Calculated properties

RhMnSrAs2 (F222, No. 22)
functional: DFT (r2SCAN)
N(E) within ~0.4 eV of EF: 0.442 states/eV per atom
largest on-site spin moment: 3.273 Bohr magnetons

Pt3CoGeSi3 (Pm, No. 6)
functional: MACE-MPA-0 (machine-learned potential)
bulk modulus B: 177 GPa

hexagonal C40 titanium disilicide
functional: hybrid DFT (HSE06)
calculated energy gap: 0.00 eV
experiment: TiSi2 (Fddd): band gap 0 eV (a metal, no gap)

VNaAgF6 (F-43m, No. 216)
functional: LDA+U
atomic volume: 15.5 Å3/atom

Sr2NaKCl6 (R3, No. 146), uniaxial strain ε = +0.75% along [11-20]
functional: PET-OMat-S+D3(BJ) (machine-learned potential)
atomic volume: 30.7 Å3/atom

Ru2La3Si3 (C2/m, No. 12), in the La3Ru2Ge3 lattice
functional: HSE03
N(E) within ~0.2 eV of EF: 0.311 states/eV per atom

Cu2ZnSiS4 (Pmn21)
functional: GLLB-SC
calculated Eg (direct): 2.991 eV
experiment: smallest direct gap 3.32 eV (wurtz-stannite, 300 K)

arsenous chloride (R-3, No. 148), at a pressure of 6 GPa
functional: r²SCAN+D3(BJ)
calculated energy gap: 3.44 eV

CuCaAs (P-6m2, No. 187)
functional: SCAN+rVV10
N(E) within ~0.2 eV of EF: 0.257 states/eV per atom
mean Fermi velocity ⟨vF⟩: 4.233 10⁵ m/s

YB6 (Pm-3m), +1% uniaxial strain along [111]
functional: AM05
calculated energy gap: 0.00 eV

C10H10O4Te2 (P-1, No. 2), at a pressure of 1.5 GPa
functional: r²SCAN+D4+SOC
remark: doubtful: the cell may not be fully relaxed
me*: 1.38 mₑ

ZrTiMoPd (P4mm)
functional: hybrid DFT (HSE06)
calculated energy gap: 0.00 eV

ZnSc2Sb4 (P-4m2, No. 115), (001)-plane biaxial strain: +0.8%
functional: DFT (r2SCAN)
remark: doubtful
energy relative to the unstrained structure: 1.264 meV per atom

MgTeMoO6 (P2_12_12, No. 18)
functional: r²SCAN+rVV10
longest center-to-vertex distance in the Mo coordination polyhedron: 1.860 Å

ordered Hg0.2Zn0.8S (I-4, No. 82)
functional: hybrid DFT (HSE06)
calculated energy gap: 2.55 eV

LuCaNaH6 (P-6, No. 174), (11-20)-plane biaxial strain: +1.6%
functional: hybrid DFT (HSE06)
remark: doubtful
directionally averaged hole effective mass (harmonic mean): 1.159 mₑ